Simulation summary

1. Cu₅Rh₇ [P3m1, #156]: DFT-r2SCAN formation energy 0.07 eV/atom
2. CoNiCu₉Al [P3m1, #156]: DFT-PBEsol volume 11.5 Å³/atom
3. MgVCo₄Ga₂ [P4/mmm, #123]: MS0 (remark: doubtful) reflectance at 589 nm 55.87 %, refractive index at 589 nm 4.355, extinction coefficient at 589 nm 3.286, refractive index at 193 nm 1.756, extinction coefficient at 193 nm 2.094
4. Ca₃Ga₃Si₂SbO₁₄ [P321, #150]: SevenNet-l3i5 (machine-learned potential) (remark: without LO-TO splitting) highest zone-center phonon 945 cm-1
5. HfTi₅Ga₂O₂ [Amm2, #38]: optB88-vdW density of states within about 0.2 eV of the Fermi level 0.656 states/eV per atom
6. Au₅Sn [C2/m, #12]: DFT-r2SCAN volume 18.5 Å³/atom [lab value: Au5Sn (R32): volume = 17.88 Å³/atom (diffraction)]
7. hexagonal lanthanum oxysulphide: MACE-MPA-0 (machine-learned potential) volume 19.9 Å³/atom [lab value: volume = 19.70 Å³/atom (diffraction)]
8. CoNi₇Si₂ [I4/mmm, #139]: MACE-MPA-0 (machine-learned potential) (remark: not the ground state; without LO-TO splitting) highest zone-center phonon 372 cm-1
9. Pd₅CuP [P4/mmm, #123]: DFT-r2SCAN density 10.19 g/cm³, mean distance to the nearest neighbour 2.502 Å, lattice constant a 3.891 Å, lattice constant c 6.748 Å, mean distance from the Pd site to its first shell of neighbours 2.617 Å
10. W2AuAl [I4/mmm]: MACE-MPA-0 (machine-learned potential) lowest optical phonon at the zone centre (negative if imaginary) 72.86 cm⁻¹
11. Ag₁₂In₃Sn [P4/mmm, #123]: DFT-HSE06 formation energy -0.05 eV/atom
12. wurtzite-stannite Cu2CdGeS4 [Pmn21], +1.6% uniaxial strain along [001], other dimensions held: DFT-HSE06 mean distance to the nearest neighbour 2.300 Å, shortest distance from S to its first shell of neighbours 2.235 Å, longest distance from S to its first shell of neighbours 2.572 Å
13. C₂H₆Br₅SeTa [Cmc2₁, #36], +1.6% (100) biaxial strain: rVV10 volume 20.1 Å³/atom
14. La4Zn3 [R-3]: PET-OMAD-S (machine-learned potential) elastic constant C44 4.65 GPa, Poisson's ratio (Hill average) 0.420, longitudinal speed of sound in a polycrystal 2.911 km/s, transverse speed of sound in a polycrystal 1.083 km/s, elastic Debye temperature 124.5 K
15. Ir₇Ag [Fm3̄m, #225]: LDA (VWN) theoretical band gap 0.00 eV
16. H₈N₂ClF [F4̄3m, #216], 2.5 GPa: DD-PBE0 theoretical smallest direct gap 9.444 eV